Computed values

Compound; Symmetry; System; Theory; Remark; Result; lab value
LaBiFe2O6; R32, No. 155; -; AM05+U; -; highest spin moment of any atom 4.414 Bohr magnetons; -
CsOsF6; R-3, No. 148; uniaxial strain ∥ [1-100]: -3%; LDA; -; "highest spin moment of any atom 1.907 Bohr magnetons; strain energy 2.719 meV per atom; uniaxial tensile stress (negative in compression) -2.046 GPa"; -
BaNi2Ti2O7; I4/mmm; -; r²SCAN+rVV10; not the ground state; highest spin moment of any atom 1.669 Bohr magnetons; -
Ba2LaRuO6; P-1, No. 2; under biaxial strain of -0.5% in the (100) plane; r2SCAN; not the ground state; "highest spin moment of any atom 1.817 Bohr magnetons; strain energy 0.418 meV per atom; half-trace of the in-plane stress tensor (compression negative) -0.846 GPa"; unstrained Ba2LaRuO6 (P-1): ordered moment 1.96 μB (powder, for Ru, neutron diffraction)
CuSnF6; P-1, No. 2; -; PBEsol+SOC; -; "highest spin moment of any atom 0.745 Bohr magnetons; max. abs. orbital moment on a single atom 0.106 Bohr magnetons"; -
MgCdVO4; Cm; -; mTASK; -; highest spin moment of any atom 1.175 Bohr magnetons; -
BaCrF6; R-3m, No. 166; under biaxial strain of -1% in the (0001) plane; r2SCAN; -; "highest spin moment of any atom 1.782 Bohr magnetons; strain energy 1.152 meV per atom; half-trace of the in-plane stress tensor (compression negative) -1.470 GPa"; -
Rb2MnI4; I4/mmm; -0.75% biaxial strain in the (001) plane; r²SCAN+rVV10; -; highest spin moment of any atom 4.582 Bohr magnetons; -